DFT (r2SCAN) predicts that CePd5Al2 (I4/mmm) (remark: the magnetic order is undecided) has a largest local moment of 0.80 μB, a net magnetization of 0.00 T and a modulus of the electron spin polarization P(EF) of 0.00 %. In the lab, it shows a saturation moment per atom of 0.25 μB (tetragonal ZrNi2Al5-type, single crystal, in a saturating field, 0.3 K, capacitive Faraday magnetometry).
r2SCANh predicts that tetragonal zircon BiVO4 (I41/amd) has a static dielectric constant κ of 60. Experimentally, BiVO4 (monoclinic scheelite) has a static permittivity of 68 (ceramic, at microwave frequency).
DFT (r2SCAN) gives HgSnSe (C2/m) a V/N of 28 A^3/atom.
r2SCAN+rVV10 gives (C6H13N2)(H2AsO4)·H2O (P-1) an E_f of -0.5 eV per atom.
the study of adsorption in HSE06+D4 (starting from r2SCAN's structures) predicts that the (101) surface of W2Si (Fddd) has a HSE06-D4 Ead of O of -1.72 eV.
DFT (r2SCAN) predicts that LaHgGa (P63mc) has a V/N of 25 A^3/atom.
r2SCAN+rVV10 gives a (11-1)-oriented Al2Si2O7 surface (C2/c) a surface formation energy of 1.3 J/m2.
r2SCAN+U gives GeVO4 (Cmmm) an E_f of -2.2 eV per atom.
DFT (r2SCAN) gives Sc4IrPt2 (R-3m) an E_f of -1.2 eV per atom.
derived from HSE06, and from the study of a defect (r2SCAN, against HSE06's band edges) gives Co on Fe's site in FeAsS (P21/c) a formation energy of the donor in its ionized state for EF at the bottom of the conduction band of 1.04 eV.
DFT (r2SCAN) gives Pt3Si (C2/m) an E_f of -0.5 eV per atom. Experiment gives Pt3Si (phase not stated) a formation enthalpy of -0.546 eV/atom (298 K).
DFT (r2SCAN) predicts that Y7NbSi8O28 (P1) has a bulk elastic modulus of 146 GPa.
r2SCAN+rVV10 predicts that CuAlGeTe4 (I-4) has a V/N of 29 A^3/atom.
hybrid DFT (HSE06) gives MgZn2Se3 (Imm2) a calculated bandgap of 2.7 eV.
HSE06, as a correction to r2SCAN+U+rVV10 gives a (10-14)-oriented InCr(BO3)2 surface (R-3) an ionisation potential at the HSE06 level of 8.01 eV and a depth of the HSE06 conduction band edge below the vacuum level at the most stable surface of 2.96 eV.
DD-r2SCANH with spin-orbit coupling predicts that Cu2ZrSe3 (C2/m) has a calculated bandgap of 1.0 eV.